Simulation summary

Cl|Si1Ge4Si1|H at +0.5% strain with 10.5×10¹² holes per cm²; VASP (PBE, rigid bands); bandgap Stark shift -64 meV; gate electrode voltage -1.45 V; capacitance equivalent thickness 1.73 nm
monoclinic Li-Tb-Mg-Ni compound LiTb3MgNi3 (space group Cm); PBEsol; volume per atom 19.9 A^3/atom
alpha-GeS, (100) face; band alignment in G0W0 (on r2SCAN's bands); IP (G0W0) 5.57 eV; EA (G0W0) 3.71 eV; vs experiment: GeS (Pnma): electron affinity 4.11 eV (photoemission ionisation energy minus band gap); GeS (orthorhombic layered, Pnma): ionisation energy 5.74 eV (XPS)
Pd(111) at 180 °C with a lattice strain of −0.3%; RPBE adsorption energies and vibrations in a desorption rate by detailed balance; thermal desorption temperature 498 K
Si: silicon with 2 O and 2 P added, and 2 Si removed, in charge state +1, structure 3d29d4; our DFT code (PBEsol); energy change from the start -2.24 eV
cubic Ba2MgO6Te (space group Fm-3m); r2SCAN; Wulff-shape surface energy Σγ_hkl A_hkl/ΣA_hkl 1.25 J/m²; degree of flatness of the equilibrium particle shape 1; crystal elongation from the Wulff construction 1; sphericity (Wulff construction) 0.97; 5 nm particle formation energy -2.390 eV per atom
tetragonal Ca-Hf-Pd compound CaHf2Pd2 (space group I4/mmm), (001) face; r2SCAN; electron work function 1.92 eV
ilmenite MgO3Sn; r2SCAN; volume per atom 11.3 A^3/atom
cubic Cl6Cs2CuSb; r2SCAN+rVV10; ΔHf -1.56 eV per atom
Sn2O3 (space group P42/m); r2SCAN; volume per atom 15.2 A^3/atom
orthorhombic Pr-Pt compound Pr2Pt (space group Pnma); r2SCAN; ρ 9.41 g/cm3; energy relative to the most stable decomposition products 0 meV/atom; electronic density of states at the Fermi level N(EF) 1.09 per eV per atom
orthorhombic La5P4Se (space group Immm), (001) face; r2SCAN+rVV10; surface formation energy 1.05 J/m²
ZrS2Cl2 (space group P-1); HSE06+D3; calculated electronic band gap 2.37 eV
CsCdBr3 (space group P63/mmc), Se on Br's site; r2SCAN+rVV10; width of the acceptor-related luminescence band at room temperature 0.50 eV; Huang–Rhys parameter S of the defect center 61.4
orthorhombic sodium magnesium chloride Na2MgCl4 (space group Pbam); r2SCAN; electronic part of the relative permittivity at the r²SCAN level 2.57
Cs2PdPt2S4 (space group Fmmm), (001) surface; r2SCAN+rVV10; surface formation energy 0.17 J/m²